## CrAl₂Ga₂ (space group Fmmm)
SevenNet-0 (machine-learned potential) results
θD^el: 397.4 K

## RuAuZn₂ (space group Fm-3m)
PBEsol results
θD^el: 317.0 K

## HfAgGa (space group P-6m2)
rev-vdW-DF2 results
θD^el: 289.8 K

## K₃Ta₂NbO₉ (space group Cmmm)
PBEsol results
θD^el: 634.5 K

## Mn₂Fe₂InGa₃ (space group Fmmm)
SevenNet-l3i5 (machine-learned potential) results
remark: not the ground state
θD^el: 301.2 K

## ZrCdGa2 (space group P4/mmm)
HSE06 results
θD^el: 336.1 K

## BaH₂CdO₂Cl₂ (space group P3m1)
PBEsol results
θD^el: 171.8 K

## FeB-type LaSi (space group Pnma)
PBEsol results
θD^el: 312.4 K
lab value: Debye temperature = 317 K (ceramic, calorimetric, heat capacity)

## CsTaTeO₆ (space group P312)
PBEsol results
θD^el: 251.8 K

## GeNb₃C₃Sn (space group Amm2)
r²SCAN results
θD^el: 322.9 K

## MgAg₂GeSSe₃ (space group Cm)
PBEsol results
θD^el: 200.2 K

## NbTiC₂ (space group Pmmn)
PBEsol results
θD^el: 861.4 K